With r2SCAN, we obtain for the Ti$_5$Cu$_3$ (110) surface [P4/mmm] a work function of 3.91 eV.

Calculations on the (211) surface of LaB6 [Pm-3m] with r2SCAN yield a work function of 4.01 eV. Measurements on it find a work function of 3.05 eV (single crystal, (211) face, 300 K, field-emission retarding potential).